Calculated properties

formula & space group & system & functional & volume [Å³/atom] & lab value \\
\hline
FeF2 & P4_2/mnm & - & PBE+U & 12.6 & volume = 12.16 Å³/atom (diffraction) \\
TiZr2O6 & Immm & - & DFT (PBE) & 10.6 & - \\
Cu6AlGe & Pmm2 & -1% biaxial strain in the (100) plane & DFT (PBEsol) & 11.9 & - \\
Cd2HgSSe2 & I-4m2 & - & SevenNet-l3i5 (machine-learned potential) & 29.0 & - \\